Ni5CuGa4 (P4/mmm), -2.4% biaxial strain in the (001) plane, other dimensions held; DFT-PBEsol (remark: doubtful); energy relative to the unstrained cell: 16.15 meV/atom
ZnBaSb2 (P4/nmm), +2.4% isotropic strain within the (001) plane; HSE12s (remark: doubtful); density of states within about 0.2 eV of the Fermi level: 0.121 states/eV per atom
NbTi3Si2 (Cmcm); HSE12s; calculated band gap: 0.00 eV
TaCu2LiSeS3 (C2); DFT-PBEsol (remark: doubtful); hole mass (harmonic mean over directions): 0.791 m_e
Co6BSiGe (P-6), spins ferromagnetic; DFT-r2SCAN; density of states within about 0.2 eV of the Fermi level: 0.702 states/eV per atom; spin polarisation near the Fermi level: -65.41 %; largest spin moment on one atom: 1.327 μB
GaZn2Rh (P2_1/m); PET-MAD-S 1.6 (machine-learned potential); volume: 14.0 Å³ per atom
BiScMg (P4/nmm); DFT (LDA); formation energy: -0.46 eV per atom
α-tungsten hexachloride, at a pressure of 4.5 GPa; rev-vdW-DF2; volume: 21.1 Å³ per atom; vs observed: WCl6 (R-3) at ambient pressure: volume = 25.50 Å³/atom (diffraction)
MoO2 (molybdenum dioxide) (Pbcn); LAK (remark: doubtful: it includes the strain energy of another functional's geometry); formation energy: -2.13 eV per atom; vs observed: MoO2 (P21/c): formation enthalpy = -139.5 kcal/mol (298 K)
PtCo (P4/nmm); DFT-PBEsol; elastic constant C12: 129.2 GPa; elastic constant C13: 198.2 GPa; elastic constant C33: 340.8 GPa; elastic constant C44: 134.1 GPa; largest spin moment on one atom: 1.805 μB; orbital moment of the most magnetic element: 0.055 μB; vs observed: PtCo (CuAuI type, P4/mmm): ordered moment = 1.6 μB (for Co, atomically ordered)
Pt7Ta (C2/m); GFN1-xTB (tight binding); shear modulus (Hill average): 44.10 GPa; Young's modulus (Hill average): 123.2 GPa; Poisson's ratio (Hill average): 0.397; longitudinal speed of sound in a polycrystal: 3.650 km/s; transverse speed of sound in a polycrystal: 1.510 km/s; elastic Debye temperature: 199.4 K
MnMgRb2F6 (Fm-3m), alternating spin-up and spin-down (001) planes; TPSSh; largest spin moment on one atom: 4.636 μB
Ir8Si (I4/mmm); MACE-MPA-0 (machine-learned potential); formation energy: -0.03 eV per atom
Al2TiLa3O9 (P-3m1); DFT-HSE06; largest spin moment on one atom: 0.819 μB
SnPb7S6Se2 (P2/m), +3% (100) biaxial strain, out-of-plane dimension fixed; MACE-MPA-0 (machine-learned potential); energy relative to the unstrained cell: 16.52 meV/atom; mean in-plane stress, positive in tension: 2.940 GPa
WAgP2S6 (P2/c); rSCAN; density of states within about 0.4 eV of the Fermi level: 0.145 states/eV per atom